{"formula": "ordered MgSe0.25Te0.75", "sg": "R3m", "case": "-2.4% biaxial strain in the (0001) plane", "xc": "evGW0@r²SCAN", "computed minimum direct energy gap [eV]": 3.559}
{"formula": "AgMgCsS2", "sg": "Cmme", "case": "+1.5% biaxial strain in the (010) plane", "xc": "PBEsol", "lowest zone-center optical phonon frequency (negative if imaginary) [1/cm]": 27.86}
{"formula": "PbIn2SrCl6", "sg": "R3", "xc": "r2SCAN", "cell volume per atom [Å³/atom]": 33.7}
{"formula": "Ti2ZnN", "sg": "P63/mmc", "xc": "HISS", "computed band gap [eV]": 0.00}
{"formula": "B5PAs3Sb", "sg": "R3m", "xc": "r2SCAN", "enthalpy of formation [eV per atom]": -0.02}
{"formula": "ZnCdSSe", "sg": "Cm", "case": "+1% biaxial strain in the (001) plane, other dimensions held", "xc": "r2SCAN", "average nearest-neighbour interatomic distance [Å]": 2.439, "minimum distance from S to its nearest neighbors [Å]": 2.329, "maximum first-shell S–neighbour separation r_max [Å]": 2.561}
{"formula": "Ga2AlPd2Y", "sg": "P-3m1", "case": "on the lattice of YPd2ZnGa2", "xc": "r2SCAN", "computed band gap [eV]": 0.00}
{"formula": "Ag2AuNi", "sg": "R3m", "xc": "r2SCAN", "DOS near E_F (about ±0.2 eV) [states/eV per atom]": 0.608, "mean Fermi velocity ⟨v_F⟩ [10⁵ m/s]": 4.943, "spin polarization near the Fermi level [%]": -55.70, "max. atomic spin moment m_s [μB]": 0.878}
{"formula": "MnRb2Cl5Br", "sg": "I4mm", "xc": "r2SCAN", "lowest zone-center optical phonon frequency (negative if imaginary) [1/cm]": 43.75}
{"formula": "SnCuHf", "sg": "F-43m", "xc": "vdW-DF3-opt1", "enthalpy of formation [eV per atom]": -0.22}
{"formula": "ordered ZnPbAs0.5PSb0.5", "sg": "C2", "xc": "HSE06", "cell volume per atom [Å³/atom]": 26.8}
{"formula": "MoZr3Si2Ge2", "sg": "Pmm2", "xc": "PET-OMAD-S (machine-learned potential)", "lowest zone-center optical phonon frequency (negative if imaginary) [1/cm]": 34.37}
{"formula": "MgAg2HfTe4", "sg": "I-42m", "xc": "r2SCAN", "average electronic part of the relative permittivity": 7.174, "direction-averaged n(0)": 2.678}
{"formula": "MoVSe4", "sg": "P-6m2", "xc": "rVV10", "enthalpy of formation [eV per atom]": -0.61}
{"formula": "Ca3CuAg2", "sg": "P4/mmm", "xc": "PBEsol", "lowest zone-center optical phonon frequency (negative if imaginary) [1/cm]": 60.95, "phonon-limited basal-plane resistivity at 300 K [μΩ cm]": 11.99, "phonon resistivity ρ_ph parallel to c at T = 300 K [μΩ cm]": 11.56, "e-ph coupling constant": 0.364, "conduction-electron mean free path at 300 K [nm]": 8.556}
{"formula": "ScY5N4", "sg": "C2/m", "xc": "r2SCAN", "computed band gap [eV]": 0.00}
{"formula": "GaIr2Nb", "sg": "I4/mmm", "xc": "PBEsol", "remark": "without LO-TO splitting", "highest-frequency Γ mode without LO–TO splitting [1/cm]": 230}
{"formula": "B7NSb6", "sg": "R3", "xc": "r2SCAN", "effective mass of electrons [mₑ]": 0.34}
{"formula": "Bi2Au3KRb2", "sg": "R-3m", "case": "at 2 GPa", "xc": "MACE-MPA-0 (machine-learned potential)", "remark": "without LO-TO splitting", "highest-frequency Γ mode without LO–TO splitting [1/cm]": 160}
{"formula": "molybdenum phosphide", "sg": "P-6m2", "case": "+3% biaxial strain in the (11-20) plane", "measured": "unstrained MoP (P-6m2): volume = 14.35 Å³/atom (diffraction)", "xc": "r2SCAN", "cell volume per atom [Å³/atom]": 15.0}
{"formula": "Co2LaGe2", "sg": "I4/mmm", "xc": "HSE12", "computed band gap [eV]": 0.00}
{"formula": "magnesium gallium selenide", "sg": "R-3m", "case": "on the lattice of MgAl2Se4", "xc": "r²SCAN+D3(BJ)", "remark": "without LO-TO splitting", "highest-frequency Γ mode without LO–TO splitting [1/cm]": 332}
{"formula": "TiCdTeO6", "sg": "P312", "xc": "MACE-MPA-0 (machine-learned potential)", "polycrystalline shear modulus in the Voigt-Reuss-Hill approximation [GPa]": 47.22, "polycrystalline Young's modulus (Hill) [GPa]": 124.0, "elastic stiffness constant C11 [GPa]": 239.2, "elastic stiffness constant C12 [GPa]": 115.4, "elastic stiffness constant C13 [GPa]": 61.23, "elastic stiffness constant C33 [GPa]": 122.7}
{"formula": "Cu4CaSb2", "sg": "R-3m", "xc": "r²SCAN+SOC", "DOS near E_F (about ±0.2 eV) [states/eV per atom]": 0.249}